First-principles data

With r²SCAN, we obtain for Pt2Si [P63/mmc] (at 20 GPa) a density of states within about 0.2 eV of the Fermi level of 0.404 states/eV per atom.

With r²SCAN, we obtain for Nb2Si3C4Ge [R3m] (remark: doubtful: it includes the strain energy of another functional's geometry) a formation energy of 0.0 eV/atom.

When unstrained InN (P63mc) is measured, a = 3.545 Å (300 K) and the density is 6.88 g/cm³. Calculations on InN (+1.5% (0001) biaxial strain) with GGA-PBEsol yield a lattice constant a of 3.592 Å, a lattice constant c of 5.647 Å, a density of 6.781 g/cm³, a mean distance to the nearest neighbour of 2.173 Å, a shortest distance from In to its first shell of neighbours of 2.173 Å and a longest distance from In to its first shell of neighbours of 2.173 Å.

Calculations on PdCo2 [P-3m1] (+1.5% (0001) biaxial strain, out-of-plane dimension fixed) with GGA-PBE yield a density of states within about 0.2 eV of the Fermi level of 0.821 states/eV per atom, a mean Fermi velocity of 3.917 10⁵ m/s, a spin polarisation near the Fermi level of -61.29 % and a largest spin moment on one atom of 1.786 μB.

With GGA-PBEsol, we obtain for Al3GaO6 [R3] (+1.5% (11-20) biaxial strain) a strain normal to the (11-20) plane of -0.950 %.

Calculations on Bi2Y [Cmce] with GGA-PBEsol yield a density of states within about 0.4 eV of the Fermi level of 0.403 states/eV per atom.

With CHGNet 0.3.0 (machine-learned potential), we obtain for CuFeSr2O6 [Fm-3m] (uniaxial strain ∥ [111]: -1.2%) a volume of 12 Å³/atom.

Calculations on Rb2BrI [P4/mmm] (lattice fixed to that of Cs2BrI) with GGA-PBEsol (remark: without LO-TO splitting) yield a highest zone-center phonon frequency of 67 cm-1.

Calculations on GeSi2O6 [C2] (shear strain of +4.5% between the [010] and [100] directions) with GGA-PBEsol yield a mean distance to the nearest neighbour of 1.638 Å, a shortest distance from O to its first shell of neighbours of 1.620 Å and a longest distance from O to its first shell of neighbours of 1.746 Å.

Calculations on a 2D sheet of SnSSe (under an in-plane biaxial strain of +1.5%) with PBEsol+SOC yield a calculated smallest direct gap of 1.285 eV.

When unstrained TiPbO3 (P4mm) is measured, the volume is 12.68 Å³/atom (298 K, diffraction). With MACE-MPA-0 (machine-learned potential), we obtain for tetragonal TiPbO3 (uniaxial strain ∥ [110]: +1.5%) a volume of 15 Å³/atom.

With DFT-LDA, we obtain for CoHfSi [F-43m] (-1.5% (110) biaxial strain) a net magnetic moment of 0.1 μB/atom.

Calculations on ScGeSbSe4 [Cmme] with PET-OMat-S (machine-learned potential) yield a formation energy of -0.6 eV/atom.

With EAM (force field), we obtain for ReW [R-3m] (at 16 GPa) an enthalpy relative to the CsCl type structure of -189.2 meV/atom.

Calculations on InPbRbP2 [P-4m2] with PBE+D3 yield a volume of 37 Å³/atom.

With r²SCAN, we obtain for SnTe2 [Fd-3m] a density of states within about 0.4 eV of the Fermi level of 0.467 states/eV per atom.

With GGA-PBEsol, we obtain for a sheet of W2MoTe6 an ionization energy of 4.8 eV.

Calculations on SnSiO4 [Cc] with SevenNet-0 (machine-learned potential) yield a shear modulus (Hill average) of 10.95 GPa, a Young's modulus (Hill average) of 27.65 GPa, a Poisson's ratio (Hill average) of 0.262, a longitudinal speed of sound in a polycrystal of 3.583 km/s, a transverse speed of sound in a polycrystal of 2.034 km/s and an elastic Debye temperature of 240.2 K.

Calculations on MgSrB8 [Pmn21] with RPBE yield a calculated band gap of 0.0 eV.

With GGA-PBE, we obtain for MgGeSn2O6 [R3] a density of 5.628 g/cm³, a mean distance to the nearest neighbour of 2.095 Å, a lattice constant a of 5.452 Å and a lattice constant c of 14.79 Å.

With SevenNet-0+D3(BJ) (machine-learned potential), we obtain for MgBaK2P2O8 [P-3m1] (remark: without LO-TO splitting) a highest zone-center phonon frequency of 1088 cm-1.

With GGA-PBEsol, we obtain for TiTaGe2 [Pmm2] (+1% biaxial strain in the (100) plane) (remark: doubtful) an energy relative to the unstrained cell of 1.704 meV/atom.

With RPBE, we obtain for Ti2YLaO6 [Fm-3m] a formation energy of -2.9 eV/atom.

With WC, we obtain for LaMg2SbO6 [R-3] (remark: doubtful: it includes the strain energy of another functional's geometry) a formation energy of -2.5 eV/atom.